Calculated properties

- Li5Fe3Si2O10 [C2]: r2SCAN+U (remark: the magnetic order is undecided) maximum on-site magnetic moment 3.87 μB, magnetisation μ_0M 0.00 T, energy advantage of parallel spin alignment over the best alternative arrangement -53 meV per magnetic atom
- Re2Eu [Fd-3m]: r2SCAN maximum on-site magnetic moment 6.58 μB, magnetisation μ_0M 0.00 T, absolute DOS spin polarization at E_F 0.0 %
- Cr2TiHfGe2 [P-62m]: r2SCAN maximum on-site magnetic moment 2.42 μB, magnetisation μ_0M 0.46 T, absolute DOS spin polarization at E_F 18 %
- Ni4LuC [P6/mmm]: r2SCAN (remark: the magnetic order is undecided) maximum on-site magnetic moment 0.09 μB, magnetisation μ_0M 0.05 T, absolute DOS spin polarization at E_F 4 %, energy advantage of parallel spin alignment over the best alternative arrangement 1 meV per magnetic atom
- Ti3SBr7 [P3m1]: r2SCAN+rVV10 maximum on-site magnetic moment 0.77 μB, magnetisation μ_0M 0.13 T, energy advantage of parallel spin alignment over the best alternative arrangement 2 meV per magnetic atom
- Cs2NaGdP2 [Ibam]: r2SCAN maximum on-site magnetic moment 7.02 μB, magnetisation μ_0M 0.40 T, energy advantage of parallel spin alignment over the best alternative arrangement 0.0 meV per magnetic atom
- double perovskite UNiSr2O6: r2SCAN maximum on-site magnetic moment 1.62 μB, magnetisation μ_0M 0.00 T, energy advantage of parallel spin alignment over the best alternative arrangement -1 meV per magnetic atom
- TlY2Li [Fm-3m]: r2SCAN maximum on-site magnetic moment 0.11 μB, magnetisation μ_0M 0.05 T, absolute DOS spin polarization at E_F 36 %, energy advantage of parallel spin alignment over the best alternative arrangement 3 meV per magnetic atom
- Fe2B [Pnnm]: PBE maximum on-site magnetic moment 1.87 μB, magnetisation μ_0M 1.45 T, absolute DOS spin polarization at E_F 49 %, energy advantage of parallel spin alignment over the best alternative arrangement 108 meV per magnetic atom [measured: Fe2B (tetragonal CuAl2-type, I4/mcm): ordered moment = 1.9 μB (for Fe); Fe2B (tetragonal, I4/mcm): saturation magnetisation = 1.596 T (293 K)]
- Mn3Ge2Sb [Cmcm]: r2SCAN maximum on-site magnetic moment 3.48 μB, magnetisation μ_0M 1.06 T, absolute DOS spin polarization at E_F 12 %, energy advantage of parallel spin alignment over the best alternative arrangement 113 meV per magnetic atom
- Cr5KTe4Se4 [C2/m]: r2SCAN maximum on-site magnetic moment 3.04 μB, magnetisation μ_0M 0.50 T, absolute DOS spin polarization at E_F 99 %, energy advantage of parallel spin alignment over the best alternative arrangement 9 meV per magnetic atom
- VNa2SiO5 [P4/nmm]: r2SCAN (remark: the magnetic order is undecided) maximum on-site magnetic moment 0.71 μB, magnetisation μ_0M 0.00 T, energy advantage of parallel spin alignment over the best alternative arrangement 0.0 meV per magnetic atom